Task: estimate the HSE06+D3(BJ) result for Hf2PSe2 [#166].
Answer: calculated band gap Eg 0.00 eV

Task: estimate the DFT-PBEsol result for Pd6Ge2S [#189].
Answer: electronic DOS in a window of about ±0.4 eV centered on the Fermi energy 0.369 states/eV per atom

Task: estimate the DFT-r2SCAN result for A-type Lu2O3 [P-3m1].
Answer: elastic constant C44 90.80 GPa, Hill-averaged Poisson ratio 0.365, speed of sound (longitudinal, polycrystalline) 4.718 km s⁻¹, transverse acoustic velocity vT in polycrystalline form 2.178 km s⁻¹ and Debye temperature from elastic constants 313.3 K
As measured, Lu2O3 (Ia-3) has a Poisson's ratio of 0.287 (polycrystal, 95.7% dense, 293 K, sonic resonance). As measured, Lu2O3 (Mn2O3 type, Ia-3) has a longitudinal speed of sound of 5.073 km/s (polycrystal, 293 K, 96% dense, resonance), a transverse speed of sound of 2.772 km/s (polycrystal, 293 K, 96% dense, resonance) and a Debye temperature of 376.1 K (polycrystal, 293 K, from elastic constants, 96% dense).

Task: estimate the r2SCAN+rVV10 result for the (100) face of LaVO4 (lanthanum vanadate) [#125] (8.6-Å-thick slab).
Answer: surface energy σ 0.70 J m⁻²

Task: estimate the SevenNet-0+D3(BJ) (machine-learned potential) result for the (110) face of ZrO2 (zirconium dioxide) [#12] (9.0-Å-thick slab).
Answer: surface energy σ 0.89 J m⁻²
Experimentally, ZrO2 (monoclinic, P21/c) has a mean surface energy of 3.4 J/m² (surface enthalpy, anhydrous surface, averaged over facets, calorimetry on nanoparticles).

Q: What does DFT-r2SCAN give for gallium on the palladium site in palladium boride Pd2B [#58] (1 of 16 replaced)?
A: The electronic DOS in a window of about ±0.4 eV centered on the Fermi energy is 0.230 states/eV per atom.

Task: estimate the DFT-HSE06 result for CdZn5SSe5 [#8].
Answer: calculated largest energy gap near the Fermi level 2.234 eV and calculated ε(lowest unoccupied) − ε(highest occupied) 2.234 eV

Q: What does vdW-DF-C09 give for Sr3Ca3SnSi2 [P-62c] (remark: doubtful: it includes the strain energy of another functional's geometry)?
A: The mixing energy relative to SrCaSn and SrCaSi in the P-62m structure is 7.862 meV per atom.

Task: estimate the r2SCAN+SOC result for a neutral Ag-on-In antisite in AuAg6In2 [C2/m] (36-atom cell).
Answer: electronic DOS in a window of about ±0.4 eV centered on the Fermi energy 0.274 states/eV per atom

Q: What does DFT-HSE06 give for a neutral Ni vacancy in MgNi4P2 [P42/mnm] (28-atom cell, from the pure elements) (remark: doubtful: it includes the strain energy of another functional's geometry)?
A: The formation enthalpy is 1.38 eV.

Q: What does PET-OMat-S (machine-learned potential) give for the (10-10) face of ytterbium gold indium germanide Yb3AuIn3Ge2 [#189] (6.3-Å-thick slab)?
A: The surface energy σ is 0.77 J m⁻².

Q: What does DFT-r2SCAN give for a nanosheet of WTe2 (tungsten telluride)?
A: The E_vac − E_VBM is 4.86 eV.

Q: What does r2SCAN+D4 give for a neutral P interstitial in In4Ga3P2As5 [R3m] (42-atom cell, from the pure elements) (remark: doubtful: it includes the strain energy of another functional's geometry)?
A: The formation enthalpy is 1.96 eV.

Q: What does HISS give for a neutral missing boron atom in calcium cobalt boride CaCo3B2 [#191] (36-atom supercell)?
A: The electronic DOS in a window of about ±0.4 eV centered on the Fermi energy is 0.230 states/eV per atom.

Q: What does r2SCAN+D4 give for the (010) Ga4NP2As surface [#8] (9.3-Å-thick slab)?
A: The EA is 4.17 eV.

Q: What does DFT-PBEsol give for the (010) intermetallic CaAuInGa surface [#36] (15.8-Å-thick slab)?
A: The calculated band gap Eg is 0.00 eV.